DFT results

With PBE, we obtain for Ba2ZrPbO6 [Fm-3m] a calculated VBM–CBM gap of 2.0 eV. With B3LYP, we obtain for layered perovskite KLaTiO₄ (P = 5 GPa) a calculated VBM–CBM gap of 4.4 eV. In the lab, KLaTiO4 (P4/nmm) at ambient pressure shows a band gap of 4.09 eV (powder). Calculations on Ba₄Zr₃TiO₁₂ [P4/mmm, No. 123] with revTPSS yield a calculated VBM–CBM gap of 1.9 eV. With HSEsol, we obtain for ZrSiC₂ [P6₃mc, No. 186] (+2.4% (0001) biaxial strain) a calculated VBM–CBM gap of 1.6 eV. Calculations on a freestanding sheet of PbSeO₃ with PBE0@PBE yield a calculated VBM–CBM gap of 5.7 eV. With HSE06@PBE, we obtain for RbAlO₂ [Fd3̄m, No. 227] (+0.8% (111) biaxial strain) a calculated VBM–CBM gap of 5.0 eV. With PBE0, we obtain for PdP₂ [C2/c, No. 15] (in the NiP₂ lattice) (remark: doubtful: the step to a band edge, which was taken from another method's bands, may not hold here) a calculated VBM–CBM gap of 1.5 eV. With PBE, we obtain for Cu3Bi3Sn2 [P4mm] a calculated VBM–CBM gap of 0.0 eV.